First-principles data

At the DFT-PBEsol level, Ga$_2$In$_3$P$_4$As (Imm2, no. 44) (remark: without LO-TO splitting) shows an ω$_{max}$(Γ) of 343 cm-1. According to DFT-PBE, B2 MnNi (Pm$\bar{3}$m, no. 221) has a magnetic moment per atom of 2.16 Bohr magnetons per atom. According to DFT-PBEsol, Bi$_{Nb}$ in NbO (Pm$\bar{3}$m, no. 221) (1 of 12 replaced) has a substitutional energy of 4.53 eV. According to DFT-PBE, the (101) surface of KFe2As2 (I4/mmm) (7.2 Å film) has an average DOS within approximately ±0.2 eV of the Fermi level of 0.736 states/eV per atom, a spin polarisation near the Fermi level of -47.32 % and a largest on-site spin moment of 2.276 Bohr magnetons. According to PW91, Ru$_{Ir}$ in γ-brass Zn$_{11}$Ir$_2$ (1 of 4 replaced) (remark: doubtful) has an average DOS within approximately ±0.4 eV of the Fermi level of 0.382 states/eV per atom. At the DFT-PBEsol level, the (11-20) surface of Mg3SSeTe (P3m1) (10.6 Å film) shows a surface energy γ of 0.40 J m-2. According to DFT-PBEsol, Al$_2$CuO$_4$ spinel has a heat of formation of -2.28 eV/atom. When it is measured, the formation enthalpy is -1824 kJ/mol (powder, DSC of the reaction with CO). According to PBE+D3, B substituting for C in LiC6 (Cmmm) (1 in 24) has an average DOS within approximately ±0.4 eV of the Fermi level of 0.142 states/eV per atom. According to DFT-PBEsol, Ni$_{Ag}$ in rocksalt AgCl (1 of 16 replaced) has a cell length a of 5.427 angstrom, an average distance from the dopant site to its 6 nearest neighbors of 2.468 angstrom and a relative change in volume per atom of -0.945 %. At the vdW-DF-cx level, V$_{Sn}^{×}$ (next to 6 S) in Mo$_2$Sn$_2$S$_7$Se (Pm, no. 6) (24-atom supercell) shows an average DOS within approximately ±0.4 eV of the Fermi level of 0.469 states/eV per atom. At the DFT (LDA) level, MoZrTe$_4$ (P2$_1$/m, no. 11) shows an average DOS within approximately ±0.4 eV of the Fermi level of 0.463 states/eV per atom. At the MACE-MPA-0 (machine-learned potential) level, Ag$_{i}^{×}$ in 4H-Ag (P6$_3$/mmc, no. 194) (36 atoms per supercell, pure elements as reference) shows a defect formation enthalpy ΔH$_f$ of 3.29 eV. At the MS2 level, Ge$_5$SiN$_8$ (Pm, no. 6) shows a calculated widest DOS gap near the Fermi level E$_F$ of 2.847 eV and a calculated HOMO-LUMO energy gap ΔE$_{HL}$ of 2.847 eV. According to PET-OMAD-S (machine-learned potential), AgCu6 (C2/m) (remark: without LO-TO splitting) has an ω$_{max}$(Γ) of 231 cm-1. According to DFT-r2SCAN, Pb2GeSn (R3m) has a cell length a of 4.627 angstrom and a lattice parameter c of 22.85 angstrom. At the DFT (LDA) level, a two-dimensional crystal of β-GaS (layer number N = 1) shows a cleavage energy E$_{cl}$ of 0.17 J m-2. According to DFT-PBEsol, the VTiS$_2$ (010) surface (Pmc2$_1$, no. 26) (11.6-Å-thick slab) has a surface energy γ of 1.84 J m-2. According to DFT (LDA), BiSbSeTe2 (R3m) has a heat of formation of -0.19 eV/atom. At the HSE06@PBE level, the Al$_2$GeSiO$_7$ (010) surface (Cm, no. 8) (7.8-Å-thick slab) shows an ionisation energy of 8.77 eV. According to DFT-PBEsol, Au$_2$GaInS$_6$ (P1, no. 1) has a ρ$_{calc}$ of 5.827 g/cc, a mean nearest-neighbour (NN) spacing of 2.359 angstrom, a cell length a of 5.852 angstrom, a b-axis length of 6.278 angstrom, a lattice parameter c of 6.696 angstrom and a mean In–neighbor distance (5 nearest neighbors) of 2.576 angstrom. At the WC level, Mo$_{Ti}$ (site 1 of 2) in TiHfSi$_3$Ge (Cm, no. 8) (1 of 4 replaced) shows an average DOS within approximately ±0.4 eV of the Fermi level of 0.390 states/eV per atom. At the DFT-PBEsol level, the (10-10) surface of TaNb2C3 (P-3m1) (5.4 Å film) shows a surface energy γ of 3.52 J m-2. At the DFT-PBEsol level, C$_{i}^{×}$ in InCa (I4/mmm, no. 139) (32-atom supercell, In-rich conditions) shows a defect formation enthalpy ΔH$_f$ of 1.73 eV. According to DFT-r2SCAN, a neutral N vacancy (site 2 of 2) in YSc2Al3N6 (C2/m) (36-atom cell) (remark: doubtful) has a calculated widest DOS gap near the Fermi level E$_F$ of 0.757 eV. At the LAK level, PtTe2 (P-3m1) (remark: doubtful) shows an average DOS within approximately ±0.4 eV of the Fermi level of 0.336 states/eV per atom. According to DFT-PBEsol, a thin film exposing the (100) face of AlGaN$_2$ (~10 Å slab cut parallel to the {11-20} planes of the hexagonal parent structure) has an electron affinity χ of 3.51 eV. According to DFT-PBEsol, AlCoLi$_2$O$_4$ (C2/m, no. 12) has a maximum zone-centre vibrational frequency of the computational cell of 637.3 cm-1. At the DFT-PBE level, BaCaTiNbO6 (P4mm) shows a ρ$_{calc}$ of 5.277 g/cc, a mean nearest-neighbour (NN) spacing of 2.139 angstrom, a cell length a of 4.025 angstrom, a lattice parameter c of 8.047 angstrom, a mean Ba–neighbor distance (12 nearest neighbors) of 2.889 angstrom and a mean Ca–neighbor distance (12 nearest neighbors) of 2.814 angstrom. According to DFT-PBE, the Al$_2$Co (001) surface (P2/m, no. 10) (19.0-Å-thick slab) has an E$_{vac}$ − E$_F$ of 4.40 eV. At the PBE0@PBE level, the SnGeO$_4$ (100) surface (P$\bar{4}$2$_1$m, no. 113) (6.9-Å-thick slab) shows a calculated E$_g$^dir of 4.106 eV. At the PET-OMAD-S+D3(BJ) (machine-learned potential) level, the orthorhombic SnSrO$_3$ (001) surface (Pnma, no. 62) (5.8-Å-thick slab) shows a surface energy γ of 1.45 J m-2. At the DFT-PBE level, the In$_2$CTe (11$\bar{2}$0) surface (R3m, no. 160) (6.0-Å-thick slab) shows a calculated E$_g$^dir of 0.361 eV.